First-principles data

face-centered cubic titanium by rev-vdW-DF2 -> incompressibility 111 GPa [observed: Ti (P63/mmc): bulk modulus = 109.4 GPa (isothermal, piston-cylinder compression)]
CuAu-ordered GaInP2, keeping the InAlP2 lattice by GGA-PBEsol -> calculated band gap 0.89 eV [observed: unstrained Ga0.5In0.5P (alloy, F-43m): band gap = 1.9 eV (298 K, direct, random alloy (disordered Ga/In))]
Fe2Pt5Zn (I4/mmm), keeping the Fe2Ni5Zn lattice by optPBE-vdW -> net magnetization 0.43 μB/atom
stannite CdCu2SiTe4, ε_biax = +1.2% in the (110) plane by r²SCAN (remark: doubtful) -> CBM effective mass 0.21 m0
Ta8Co3NiAl12 (R-3m) by GGA-PBEsol -> electronic density of states near the Fermi level (within about 0.4 eV) 0.738 states/eV per atom
BrCl2Cs3 (P-6m2), -0.8% uniaxial strain parallel to [0001] by GGA-PBEsol -> ΔE vs. the undeformed cell 0.202 meV atom⁻¹, uniaxial stress (tension positive) -0.168 GPa
Ba2S2Te2Zr (I4/mmm) by GGA-PBEsol -> heat of formation -1.77 eV per atom
Co4NaO8Y (F-43m) by r²SCAN -> heat of formation -1.80 eV per atom
Ba3O4Zn (R-3c) by MACE-MPA-0 (machine-learned potential) -> incompressibility 68 GPa
BaLaNiO6Sb (Cm), at p = 2 GPa by HSE06 -> a 9.786 Å, lattice parameter b 5.658 Å, lattice parameter c 5.697 Å, calculated density 7.145 g/cm³, mean NN distance 2.092 Å, minimum first-shell distance around Sb 1.963 Å
HfS8SnV2 (P2/m), keeping the TiV2SnS8 lattice by optB86b-vdW -> electronic density of states near the Fermi level (within about 0.4 eV) 0.521 states/eV per atom, spin polarisation near the Fermi level 62.96 %, largest local magnetic moment (spin contribution) 1.064 μ_B
Pb6STe5 (C2/m), ε_biax = +2% in the (010) plane by vdW-DF3-opt2 -> hole effective mass (harmonic mean over directions) 0.155 m0
CoNi3Se4 (P-43m), ε_biax = -0.5% in the (110) plane by MACE-MPA-0 (machine-learned potential) -> mean atomic volume 18.7 Å3/atom
Co3Pt2Si4 (P3m1) by mBEEF -> electronic density of states near the Fermi level (within about 0.2 eV) 0.554 states/eV per atom
Cl3CsLi2 (P-4m2) by SevenNet-0 (machine-learned potential) (remark: without LO-TO splitting) -> highest Γ-point phonon frequency 351 cm^-1
C23H12F3NO6Te4 (P-1) by LDA -> hole effective mass (harmonic mean over directions) 1.956 m0
Hg2MgTe4Zn (R3m) by r²SCAN -> hole effective mass (harmonic mean over directions) 0.144 m0
S3SrY2 (P-3m1), ordered P3m1 structure with 33% unlike-atom pairs by r²SCAN-L (remark: doubtful: it includes the strain energy of another functional's geometry) -> total energy with respect to the P-3m1 configuration with 33% unlike-atom pairs 5.967 meV atom⁻¹
Cr5Sc (C2/m), keeping the ScMo5 lattice by GGA-PBEsol (remark: doubtful) -> electronic density of states near the Fermi level (within about 0.2 eV) 1.262 states/eV per atom, spin polarisation near the Fermi level -21.58 %, largest local magnetic moment (spin contribution) 2.058 μ_B
trigonal potassium hexafluorogermanate, ε_biax = -1.2% in the (0001) plane by GGA-PBEsol (remark: without LO-TO splitting) -> highest Γ-point phonon frequency 586 cm^-1 [observed: unstrained K2GeF6 (P-3m1): highest zone-centre phonon = 630 cm⁻¹ (powder, Raman)]
F6MoRb2 (P-3m1), keeping the Cs2MoF6 lattice by r²SCAN -> net magnetization 0.22 μB/atom
CdHg2MgTe4 (P4mm) by PET-MAD-S 1.6 (machine-learned potential) -> heat of formation -0.39 eV per atom
AgAuCu8 (P2/m), keeping the Pt8AgAu lattice by r²SCAN -> electronic density of states near the Fermi level (within about 0.2 eV) 0.294 states/eV per atom
NaRhS2 (R3m) by r²SCAN -> hole effective mass (harmonic mean over directions) 1.502 m0, polycrystalline shear modulus in the Voigt-Reuss-Hill approximation 31.57 GPa, Young's modulus (Voigt–Reuss–Hill average) 83.01 GPa, C11 156.4 GPa, C12 54.75 GPa
Cl6PdRa (R-3m) by r²SCAN+rVV10 -> hole effective mass (harmonic mean over directions) 1.462 m0
anti-CdCl2-type diyttrium carbide, shear strain of +2.25% between the [11-20] and [0001] directions by GGA-PBEsol -> electronic density of states near the Fermi level (within about 0.2 eV) 0.927 states/eV per atom, average Fermi velocity 2.281 10⁵ m/s, ΔE vs. the undeformed cell 0.353 meV atom⁻¹, stress in shear 0.261 GPa
La2Zn17 (R-3m) by LDA (VWN) -> electronic density of states near the Fermi level (within about 0.4 eV) 0.274 states/eV per atom
Sb4N6Se (Pnnm), at 2 GPa by r²SCAN -> mean atomic volume 15.3 Å3/atom
N2TlV (Fd-3m) by GGA-PBEsol -> ν (Hill average) 0.408, polycrystalline longitudinal elastic wave velocity v_l 4.647 km/s, polycrystalline shear wave velocity 1.834 km/s, Θ_D (elastic) 239.8 K
Co4MnPd (P2/m) by GGA-PBEsol -> net magnetization 1.69 μB/atom
AuBaSn3 (I4mm), ε_biax = -1% in the (001) plane by MACE-MPA-0 (machine-learned potential) -> ΔE vs. the undeformed cell 0.787 meV atom⁻¹, average of the two in-plane principal stresses (tension taken as positive) -0.432 GPa
NaCl-type tin telluride, under uniaxial strain of -2.4% in the [001] direction, other dimensions fixed by HSE12 -> calculated band gap 0.20 eV [observed: unstrained SnTe (Fm-3m): band gap = 0.18 eV]